Computed values

Within revPBE, AlPN2 in P-6m2, #187 is found to have a theoretical bandgap of 0.00 eV. beta-tin Si in I41/amd was studied in GGA-PBE, where its atomic volume equals 15.2 Å³/atom. In experiments on Si (Fd-3m), the volume is 20.02 Å³/atom (diffraction). Within GGA-PBE, VRuO4 in Cmmm, #65 (ε_biax = +2% in the (001) plane) is found to have an average DOS within approximately ±0.2 eV of the Fermi level of 0.583 states/eV per atom, a strain energy of 10.14 meV atom⁻¹ and a mean in-plane stress (negative in compression) of 8.274 GPa. Within PBE+U, AuFeHf2F11 in C2/m is found to have an a-axis lattice constant of 9.465 angstrom, a unit-cell parameter b of 7.001 angstrom, a c-axis length of 7.813 angstrom and a lattice angle β of the conventional cell of 116.0 °. chromia in R-3c, #167 (ε_biax = +2% in the (10-10) plane) was studied in GGA-PBEsol, where its atomic volume equals 9.5 Å³/atom. Measurements on unstrained Cr2O3 (R-3c) find a volume of 9.62 Å³/atom (diffraction). Sr2LaRuO6 in R-3, #148 was studied in MACE-MPA-0 (machine-learned potential) (remark: without LO-TO splitting), where its highest Γ-point phonon frequency equals 691 cm⁻¹. Hf3V2Se10 in P-3m1, #164 (ε_biax = +1.5% in the (0001) plane) was studied in PBE+D3(BJ) (remark: doubtful), where its average DOS within approximately ±0.4 eV of the Fermi level equals 0.416 states/eV per atom, its max. atomic spin moment m_s equals 1.310 Bohr magnetons and its strain energy equals 3.778 meV atom⁻¹. Within GGA-PBE, Cs2PtC2 in P-3m1, #164 (ε_[0001] = +1.5%, uniaxial) (remark: doubtful) is found to have a conduction-band effective mass of 0.39 mₑ. Within PBE+D3(BJ), SnSSe in P-3m1 (-1.6% biaxial strain in the (0001) plane) (remark: without LO-TO splitting) is found to have a highest Γ-point phonon frequency of 332 cm⁻¹. Within GGA-PBEsol, CoAg2Al in P3m1, #156 (at p = 15 GPa) is found to have an a-axis lattice constant of 2.717 angstrom, a c-axis length of 8.312 angstrom, a D_calc of 9.426 g/cm^3, a mean nearest-neighbour (NN) spacing of 2.490 angstrom, a min. Co–1NN distance of 2.340 angstrom and a distance from Co to its farthest first-shell neighbor of 2.717 angstrom. Sr2F3Cl in R3m, #160 was studied in SevenNet-0 (machine-learned potential), where its elastic stiffness c44 equals 15.96 GPa, its Poisson's ratio (Voigt–Reuss–Hill average) equals 0.297, its isotropic aggregate V_P equals 4.370 km s⁻¹, its v_t (polycrystal) equals 2.349 km s⁻¹ and its Debye temperature from elastic wave velocities equals 284.8 K. K2MgGeO4 in F-43m (on the lattice of K2MgSnO4) was studied in HSE06@PBE, where its theoretical direct band gap equals 3.461 eV. Within PET-OMAD-S (machine-learned potential), BeCd2HgS4 in Pm is found to have a K_0 of 64 GPa. Within GFN1-xTB (tight binding), zinc-blende aluminum phosphide (ε_[001] = +3%, uniaxial) is found to have a strain energy of 4.133 meV atom⁻¹ and a uniaxial stress (tension positive) of 2.096 GPa. Within SevenNet-l3i5 (machine-learned potential), kyanite (Al2SiO5) in P-1, #2 is found to have an atomic volume of 9.5 Å³/atom. Experiment gives Al2SiO5 (P-1) a volume of 9.13 Å³/atom (diffraction). Hf3NbN4 in C2/m, #12 (C2/m site ordering, fraction of unlike pairs = 46%) was studied in PET-MAD-S 1.6 (machine-learned potential), where its atomic volume equals 11.5 Å³/atom. TiRuIrAl in P4mm, #99 ((110)-plane biaxial strain: +3.6%, cell clamped out of plane) was studied in MACE-MPA-0 (machine-learned potential), where its strain energy equals 57.26 meV atom⁻¹ and its mean in-plane stress (negative in compression) equals 16.00 GPa. ScBP2 in P-3m1 was studied in rVV10, where its atomic volume equals 15.5 Å³/atom. Within revPBE, Pd5Co3Ni2 in Cmmm, #65 is found to have a magnetization M of 0.91 Bohr magnetons per atom. palladium ditelluride in P-3m1, #164 was studied in vdW-DF-cx, where its ρλ along the c-axis equals 13.40 10⁻¹⁶ Ω m². Within PBE+D3, lithium hydroxide in P4/nmm, #129 (under uniaxial strain of +1.5% in the [100] direction, other dimensions fixed) is found to have a strain energy of 0.432 meV atom⁻¹ and a uniaxial stress (tension positive) of 1.080 GPa. Within PET-MAD-S 1.6 (machine-learned potential), LiCaInF6 in P-31c is found to have an atomic volume of 13.2 Å³/atom. Within r²SCAN, Ti3NbSi2C2 in Pmmm, #47 (at p = 16 GPa) is found to have an average DOS within approximately ±0.2 eV of the Fermi level of 0.363 states/eV per atom. Within GGA-PBE, Co2PdSi6 in P-3m1 is found to have an E_form of -0.39 eV atom⁻¹.